Simulation summary

vulcanite (copper(II) telluride) (space group Pmmn, no. 59), freestanding sheet, 2 layers by PBE+D3(BJ) -> workfunction 4.34 eV
NbTa<sub>2</sub>Si<sub>6</sub> (space group C222, no. 21) by PBE -> DOS within ~0.2 eV of E<sub>F</sub> 0.370 states/eV per atom
MgSrBaTeO<sub>6</sub> (space group F-43m, no. 216), neutral missing tellurium atom (VTe), 40-atom cell by PBEsol -> mean outward relaxation of the nearest neighbours around the defect 0.035 Å, largest displacement magnitude among host-lattice atoms 0.217 Å
AlGa<sub>3</sub>Sc<sub>4</sub>N<sub>8</sub> (space group Cm, no. 8) by PBEsol (remark: doubtful) -> conduction-band effective mass 0.36 mₑ
Zn<sub>2</sub>NbZr(010) (space group Amm2, no. 38), 7.9 Å film by MACE-MPA-0 (machine-learned potential) -> specific surface energy 1.51 J m-2
ordered CuSe<sub>0.5</sub>Te<sub>0.5</sub> (space group Pmm2, no. 25), freestanding sheet, 3 layers by r2SCAN+rVV10 -> DOS within ~0.2 eV of E<sub>F</sub> 0.400 states/eV per atom
AlY<sub>2</sub>Si<sub>2</sub>(100) (space group Immm, no. 71), 8.1 Å film by LDA (remark: doubtful: it includes the strain energy of another functional's geometry) -> specific surface energy 1.70 J m-2
pyrite-type palladium diselenide, selenium-site phosphorus (PSe), 1 in 16 by rVV10 -> unit cell dimension a 6.308 Å, average distance from the dopant site to its 4 nearest neighbors 2.445 Å, volume change per atom -1.318 %
MnSe (manganese(II) selenide) (space group R-3m, no. 166) by PBEsol -> unit cell dimension a 3.752 Å, unit-cell parameter c 9.152 Å
Sn<sub>2</sub>Pb<sub>3</sub>S<sub>5</sub> (space group C2/m, no. 12), neutral missing lead atom (VPb) (site 2 of 2), 30-atom cell, from the pure elements by AM05 (remark: doubtful: it includes the strain energy of another functional's geometry) -> defect formation enthalpy ΔH<sub>f</sub> 1.27 eV
B1 zirconium mononitride by r2SCAN+rVV10 -> atomic volume 12.0 Å3/atom [experimental value: volume = 11.99 Å³/atom (diffraction)]
KO<sub>3</sub>Cl phase II(11-20) (space group R3m, no. 160), 11.4 Å film by PBEsol -> ionisation energy 6.49 eV
PdTeSe (space group P3m1, no. 156), selenium-site sulfur (SSe) (site 1 of 3), 1 in 12 by PBE+D3(BJ) -> unit cell dimension a 3.906 Å, unit-cell parameter c 14.59 Å, average distance from the dopant site to its 3 nearest neighbors 2.497 Å, volume change per atom -0.588 %
SnAg<sub>2</sub>BaSe<sub>4</sub>(010) (space group I222, no. 23), 7.7 Å film by PBE -> electron affinity 4.09 eV
triclinic ruthenium tetraphosphide, neutral missing phosphorus atom (VP) (site 1 of 6), 30-atom cell, P-rich by vdW-DF-cx (remark: doubtful: it includes the strain energy of another functional's geometry) -> defect formation enthalpy ΔH<sub>f</sub> 3.41 eV
CuNiY<sub>2</sub>Mg (space group Cmmm, no. 65) by r2SCAN -> calculated band gap 0.00 eV
Bi<sub>2</sub>Sb<sub>4</sub>Se<sub>2</sub>Te<sub>7</sub> (space group P1, no. 1), neutral missing antimony atom (VSb) (site 3 of 4), 30-atom cell by PBEsol+D3(BJ) (remark: doubtful) -> total spin moment per cell 0.332 Bohr magnetons, largest on-site spin moment 0.101 Bohr magnetons
MnFeV2O7 (space group C2), neutral O vacancy (site 2 of 4), 33-atom cell by HSE06 -> calculated largest E<sub>g</sub> near the Fermi energy 0.757 eV, calculated ε(lowest unoccupied) − ε(highest occupied) 0.757 eV, total spin moment per cell 29 Bohr magnetons, largest on-site spin moment 4.079 Bohr magnetons
ReSTe(001) (space group F-43m, no. 216), 10.2 Å film by LDA (remark: doubtful: it includes the strain energy of another functional's geometry) -> specific surface energy 0.75 J m-2
WRu3O8 (space group Pmmm), neutral Ru vacancy (site 1 of 3), 24-atom cell, from the pure elements by optB86b-vdW (remark: doubtful: it includes the strain energy of another functional's geometry) -> defect formation enthalpy ΔH<sub>f</sub> 3.02 eV
Sn<sub>2</sub>Pb<sub>3</sub>Ca<sub>2</sub>Sb (space group P-4m2, no. 115) by PET-OMat-S (machine-learned potential) -> VRH shear modulus G 13.12 GPa, E<sub>Hill</sub> 35.35 GPa, second-order elastic constant C<sub>11</sub> 52.14 GPa, second-order elastic constant C<sub>12</sub> 33.62 GPa, second-order elastic constant C<sub>13</sub> 32.15 GPa, second-order elastic constant C<sub>33</sub> 47.22 GPa
β-HfNBr (space group R-3m), sheet, 2 layers by PBE+D3(BJ) -> average nearest-neighbour interatomic distance 2.371 Å, vertical height h between the lowest and highest atoms 16.30 Å, average layer spacing d<sub>avg</sub> 9.758 Å
VNbAg<sub>2</sub>K<sub>4</sub>S<sub>8</sub> (space group F222, no. 22) by r2SCAN -> conduction-band effective mass 4.14 mₑ
BiSbScFeO<sub>6</sub> (space group R3, no. 146) by HSE06 -> calculated band gap 2.97 eV
Ni<sub>3</sub>Hf(0001) (space group P6<sub>3</sub>/mmc, no. 194), 10.7 Å film by r2SCAN (remark: doubtful: it includes the strain energy of another functional's geometry) -> specific surface energy 2.28 J m-2
NbTa<sub>2</sub>N<sub>5</sub> (space group Cmc2<sub>1</sub>, no. 36) by PBE0@PBE -> calculated band gap 2.84 eV
Al<sub>2</sub>NP(11-20) (space group P3m1, no. 156), 7.0 Å film by HSE06 -> calculated band gap 2.40 eV
TiGeSi (space group C2/c) by SevenNet-0 (machine-learned potential) -> atomic volume 15.2 Å3/atom
spinel CdCr2S4 (space group Fd-3m) by WC -> largest on-site spin moment 2.863 Bohr magnetons [experimental value: ordered moment = 3 μB (normal cubic spinel, single crystal, for Cr, 2 K, SQUID magnetometry)]
TaPb<sub>2</sub>ScO<sub>6</sub> (space group Amm2, no. 38), lead-site indium (InPb), 1 in 6 by r2SCAN -> substitution energy 1.06 eV
In<sub>4</sub>TeSe<sub>2</sub>S (space group P3m1, no. 156), selenium-site arsenic (AsSe) (site 2 of 2), 1 in 8 by PBE+D3(BJ) (remark: doubtful: the moment doesn't fit the electron count, so bands are partly filled on this k-mesh) -> total spin moment per cell 0.732 Bohr magnetons, largest on-site spin moment 0.066 Bohr magnetons
Ge3SSeTe, indium atom occupying a germanium lattice site (In_Ge) (next to 3 Se) in a sheet, substitution level 1/12 by rev-vdW-DF2 (remark: doubtful) -> substitution energy -0.52 eV